DFT results

Al2NP in R3m by PBEsol => unit-cell edge length a 3.446 angstrom, c lattice constant 17.43 angstrom, crystallographic density Dx 2.749 g/cm^3, average nearest-neighbor distance 2.027 angstrom, separation of the closest pair of atoms 1.901 angstrom
clinopyroxene MgGeO3 in C2/c, (001) surface, 5.1 Å film by HSE06@PBE => theoretical band gap 4.4 eV; vs experiment: bulk MgGeO3 (Pbca): optical gap 5.68 eV (polycrystal, 295 K, diffuse reflectance)
Ge7C in P-3m1, B substituting for C, 25% B by PBEsol => unit-cell edge length a 3.826 angstrom, c lattice constant 25.49 angstrom, average of the 4 shortest interatomic distances from the doping site 2.215 angstrom, relative change in volume per atom 0.354 %
orthorhombic SrTaNO2 in Pmc21 by PBEsol => mean atomic volume 13 A^3/atom
orthorhombic Be3ZnO4 in Amm2 by LDA => hole effective mass mh* harmonically averaged over directions 1.309 m0
rhombohedral InGaO3 in R-3, (0001) surface plane, 4.8 Å film by PBEsol => ionization energy 5.4 eV
PbCdSSe in P63mc by HSE06@PBE => theoretical direct gap Eg,dir 1.871 eV
trigonal W3MoSSe7 in P3m1, substitutional bismuth impurity at the tungsten site (site 3 of 3), 1 in 9 by PBE (remark: doubtful) => net magnetic moment of the simulation cell (spin only) 0.000 μB, maximum atom-resolved spin moment 0.000 μB
monoclinic VNbS4 in Pm by LDA => magnetization M 0.0 μ_B/atom
antifluorite Li2S, (110) surface plane, 6.0 Å film by rSCAN => CBM depth below vacuum 2.1 eV
monoclinic GeSi5N8 in Pm, neutral native nitrogen interstitial, 28-atom cell, from the pure elements by MACE-MPA-0+D3(BJ) (machine-learned potential) => formation enthalpy 4.3 eV
cubic BaF2, neutral interstitial lithium, 24-atom cell, Ba-rich by PBE => formation enthalpy 2.3 eV
orthorhombic MgInAl2Si2 in Pmn21, substitutional antimony impurity at the silicon site (next to 4 Al, 2 In and 3 Mg), 1 in 8 by MACE-MPA-0 (machine-learned potential) => substitution energy 0.0 eV
tetragonal LiCuIn4 in I422 by MACE-MPA-0 (machine-learned potential) => frequency of the lowest Γ-point optical mode (negative values denote imaginary frequencies) 51.17 cm⁻¹
hexagonal TiS in P-6m2, (11-20) surface plane, 9.7 Å film by PBEsol => γ_surf 2.0 J m⁻²
Ba4SO3 in Pm-3m by MACE-MPA-0 (machine-learned potential) (remark: doubtful: the cell and its end members may not have kept one structure) => E_mix (ref. BaO and BaS, both Fm-3m) 156.2 meV per atom
C54-TiSi2, (001) surface plane, 8.5 Å film by PBE => density of states N(E) averaged over approximately EF ± 0.2 eV 0.775 states/eV per atom
rhombohedral K2ClBr in R-3m, (11-20) surface plane, 4.5 Å film by PBE+D3(BJ) => CBM depth below vacuum 1.6 eV
Nb2W2S3Se5 in P3m1, neutral Se-on-S antisite (site 3 of 3), 36-atom cell, from the pure elements by PET-MAD-S 1.6 (machine-learned potential) (remark: doubtful: it includes the strain energy of another functional's geometry) => formation enthalpy 0.5 eV
pyrite-type ZnSe2 in Pa-3, (110) surface plane, 4.5 Å film by LDA => theoretical direct gap Eg,dir 1.113 eV
sinoite (Si2N2O), (010) surface plane, 5.5 Å film by PW91 (remark: doubtful: it includes the strain energy of another functional's geometry) => γ_surf 2.2 J m⁻²
hexagonal TiSiC2 in P63mc by HSE06 => theoretical direct gap Eg,dir 1.895 eV
Si3C2Ge in C2 by SevenNet-0 (machine-learned potential) => mean atomic volume 13 A^3/atom
tetragonal WGeSi in I4mm, (100) surface plane, 8.1 Å film by PBEsol => theoretical band gap 0.0 eV